Computed values

crystal  symmetry  case  method  remark  result  expt.
orthorhombic NbW2 intermetallic  Fmmm  (010) surface, 4.5 Å thick film  DFT-LDA  doubtful: it includes the strain energy of another functional's geometry  surface formation energy 3.21 J m-2  -
α-aluminium (111)  -  21.0 Å thick film  r²SCAN  -  surface formation energy 0.95 J m-2  Al (Fm-3m): mean surface energy = 0.98 J/m² (crystal-vapor)
GaAl4As5  Imm2  -  MS2  -  calculated maximum bandgap in the neighbourhood of the Fermi energy 1.706 eV; calculated energy of the lowest unoccupied state relative to the highest occupied state 1.706 eV  -
ZnO  F-43m  neutral O vacancy, 32-atom cell  GGA-PBE  -  calculated maximum bandgap in the neighbourhood of the Fermi energy 1.883 eV; calculated energy of the lowest unoccupied state relative to the highest occupied state 1.883 eV  undoped ZnO (zinc blende, F-43m): band gap = 3.27 eV
antiperovskite Ti3TlN  -  -  LAK  -  mean atomic volume 15.3 Å3/atom  -
orthorhombic PbGePBr  Pmn21  sheet, layer number N = 1  HSE  -  ionization energy 5.52 eV  -
Ge4H  -  sheet, H → Br in the outermost H layer  HSE  -  ionization energy 5.75 eV  -
cubic ordered Si0.25Ge0.75C  P-43m  -  GGA-PBE  -  modulus of rigidity (Hill average) 156.0 GPa; Hill-averaged Young's modulus 364.0 GPa; ΔE_mix vs. F-43m SiC and F-43m GeC 6.058 meV atom⁻¹; Hill-averaged Poisson ratio 0.167; Vickers hardness (empirical model) 23.55 GPa; aggregate compressional wave velocity V_P 8.668 km s⁻¹  -
hexagonal tungsten mononitride  P-6m2  -  GGA-PBEsol  -  mean atomic volume 10.1 Å3/atom  volume = 10.23 Å³/atom (diffraction)
Ga3B2As5  Cm  neutral B interstitial, 30-atom cell  DFT-LDA  doubtful: the moment doesn't fit the electron count, so bands are partly filled on this k-mesh  cell spin magnetic moment 0.709 μ_B; maximum local spin moment 0.271 μ_B  -
IrPt  Pmmn  (010) surface, 9.6 Å film  GGA-PBE  doubtful: it includes the strain energy of another functional's geometry  surface formation energy 2.36 J m-2  -
Hg3Zn3Se5Te  P3m1  -  GGA-PBE  -  formation enthalpy -0.41 eV per atom  -
Al4As3P  P-43m  -  GGA-PBEsol  -  harmonic average of the effective mass of holes over crystal directions 0.256 m₀; modulus of rigidity (Hill average) 40.92 GPa; Hill-averaged Young's modulus 104.0 GPa; maximum phonon frequency at Γ (simulation cell) 395.0 cm-1; ΔE_mix vs. F-43m AlP and F-43m AlAs 5.043 meV atom⁻¹; Hill-averaged Poisson ratio 0.271  -
orthorhombic tungsten molybdenum vanadium sulfide WMo2VS8  Pmm2  neutral antisite vanadium on the molybdenum sublattice (site 2 of 2), 24-site supercell  MS2  doubtful  density of states within about 0.4 eV of the Fermi energy 0.345 states/eV per atom  -
indium(II) sulfide  -  sheet  PBE+D4  -  electron affinity χ 4.72 eV  -
rutile chromium(IV) oxide (100)  -  6.6 Å thick film  GGA-PBE  -  work function 5.89 eV  -